Calculated properties

tetragonal FrRb2TaTe4 (I-42m) by LAK => electron band mass 0.77 mₑ
epsilon-InSe (P-6m2) by GW (G0W0 from HSE06) => calculated smallest direct gap 1.492 eV [experiment: band gap = 1.31 eV (4 K, near-band-edge photoluminescence peak)]